With PBEsol, we obtain for a neutral Ta vacancy (site 1 of 2) in LiAgTa2O6 (R3) (40-atom cell) a mean outward shift of the defect site's first shell of neighbours of 0.148 Å and a largest shift of a host atom of 0.919 Å.
Calculations on Zn₂SeTe (P3m1) with HSE06@PBE yield a computed widest gap near the Fermi level of 1.254 eV and a computed gap between filled and empty levels of 1.254 eV. As measured, ZnSe0.5Te0.5 (alloy, F-43m) has a band gap of 2.12 eV.
Calculations on Ca substituting for Fe in FePb2TaO6 (Fm-3m) (1 in 4) with WC (remark: doubtful: it includes the strain energy of another functional's geometry) yield a substitution energy of -1.7 eV.
Calculations on a two-dimensional (2D) nanosheet of Mo₂SSe₃ (Pmn2₁) (1 layer) with r2SCAN+rVV10 (remark: doubtful) yield an ionization potential of 5.9 eV.
Calculations on a Co₂Cu(001) slab (P2/m) (12.1 Å film) with PBEsol yield a work function of 5.1 eV.
Calculations on substitutional cadmium on the mercury site (CdHg) (next to 4 Te) in Hg₃STe₂ (P3m1) (1 in 12) with PBE (remark: doubtful: it includes the strain energy of another functional's geometry) yield a substitution energy of -0.3 eV.
With LDA, we obtain for a two-dimensional (2D) nanosheet of BN (P6̄m2) (2 layers) a computed smallest direct gap of 4.411 eV. Measurements on BN (hexagonal layered, P63/mmc) find a smallest direct gap of 6.36 eV (film, 300 K, photocurrent excitation spectroscopy).
With r²SCAN, we obtain for stannite-type Cu₂ZnSnS₄ a lattice constant a of 5.406 Å and a lattice constant c of 10.84 Å. In experiments on it, a = 5.434, c = 10.856 Å (single crystal, single-crystal diffraction).
With PBEsol, we obtain for FeCoB₂ (Pmc2₁) a lattice constant a of 3.007 Å, a lattice constant b of 3.904 Å, a lattice constant c of 5.190 Å, a density of 7.436 g/cm³, a mean distance to the nearest neighbour of 1.950 Å and a shortest distance between two atoms of 1.823 Å.
Calculations on Bi substituting for Si in fluorite-type CoSi2 (Fm-3m) (1 in 16) with PBEsol (remark: doubtful: it includes the strain energy of another functional's geometry) yield a substitution energy of 3.2 eV.
Calculations on substitutional zinc on the silicon site (ZnSi) (next to 1 Ge, 4 Mo, 4 Si and 1 Ta) in TaMoGeSi₃ (P4mm) (8.33% Zn) with LDA yield a lattice constant a of 3.237 Å, a lattice constant c of 8.091 Å, a mean distance from the doped site to its 10 nearest neighbours of 2.651 Å and a change in volume per atom of 0.581 %.
With PBE+rVV10L, we obtain for a two-dimensional (2D) nanosheet of WSeTe (P3̄m1) (3 layers) a computed smallest direct gap of 0.800 eV.
With PBE, we obtain for a FeCoB(110) slab (Fmmm) (7.1 Å film) a work function of 4.2 eV.
With r2SCAN+rVV10, we obtain for a neutral vacant sulfur site (VS) (next to 3 Mo) in NbMoS₄ (P6̄m2) (24-atom cell, from the pure elements) a formation energy of 3.6 eV.
With MACE-MPA-0 (machine-learned potential), we obtain for CuNi3 (Pm-3m) a volume of 11 Å³ per atom.
With PET-OMat-S (machine-learned potential), we obtain for a neutral vacant sodium site (VNa) in NaBiF₂Br₂ (P4mm) (under +2% of biaxial strain in the (001) plane, 24-atom cell, from the pure elements) a formation energy of 4.0 eV.